Within HSE06, Sc2InAlN4 (space group Cmmm) (-2% biaxial strain in the (100) plane) is found to have a calculated smallest direct gap of 1.921 eV.
In experiments on TeO2 (P43212), the highest zone-centre phonon is 786 cm⁻¹ (single crystal, 85 K, Raman scattering). TeO2 (space group Pmc21) was studied in HSE06+D3 (remark: without LO-TO splitting), where its highest zone-center phonon equals 828 cm-1.
AlB2-type ScZn2 was studied in BEEF-vdW, where its formation energy equals -0.35 eV/atom.
Within N12-SX, Ca2F2Te (space group No. 139) is found to have a calculated band gap of 2.03 eV.
Nb2Sb3Ta (space group No. 44) (external pressure of 6 GPa) was studied in r2SCAN, where its longest distance from Sb to its first shell of neighbours equals 2.776 Å and its change in volume equals -3.976 %.
Within HSE06, H6IrPbRb (space group No. 216) is found to have a volume of 13.6 Å³/atom.
Within HSE06, NbPd4 (space group No. 87) ((001) biaxial strain, ε = -0.5%) is found to have a calculated band gap of 0.00 eV.
Within LDA, IrRuY (space group No. 74) (+3% biaxial strain in (001), no Poisson relaxation) is found to have a density of states within about 0.2 eV of the Fermi level of 1.062 states/eV per atom.
Within rVV10, TiZrSeTe3 (space group P3m1) is found to have an elastic constant C44 of 5.38 GPa and a Poisson's ratio (Hill average) of 0.325.
Measurements on CdO (rock-salt, Fm-3m) find a band gap of 0.8 eV (298 K, indirect). Within WC, CdO (space group P63/m) is found to have a calculated band gap of 0.16 eV.
AsB4InPSb3 (space group No. 1) was studied in PET-OMAD-S (machine-learned potential), where its shear modulus (Hill average) equals 65.48 GPa, its Young's modulus (Hill average) equals 160.5 GPa, its highest zone-centre vibration of the computed cell equals 645.9 cm⁻¹, its energy of mixing from InB4PSb4 and InB4PAs4 in the I-4 structure equals 14.13 meV/atom, its Poisson's ratio (Hill average) equals 0.226 and its Vickers hardness (empirical estimate) equals 9.887 GPa.
Al2YZn2 (space group No. 139) was studied in PBEsol, where its formation energy equals -0.43 eV/atom.
N4S5 (space group P21) was studied in r2SCAN+D3(BJ), where its mean distance from the N site to its first shell of neighbours equals 1.847 Å.
CuF6Sn (space group No. 2) (uniaxial [010] strain of -4.5%, laterally clamped) was studied in HSE06, where its mean distance to the nearest neighbour equals 1.933 Å, its shortest distance from Cu to its first shell of neighbours equals 1.909 Å and its longest distance from Cu to its first shell of neighbours equals 1.969 Å.
BIn2NP2 (space group No. 8) was studied in HSE06, where its lowest optical phonon at the zone centre (negative if imaginary) equals 81.91 cm⁻¹.
Within r2SCAN, FeGa2Si (space group P63/mmc) is found to have a lowest optical phonon at the zone centre (negative if imaginary) of 96.64 cm⁻¹.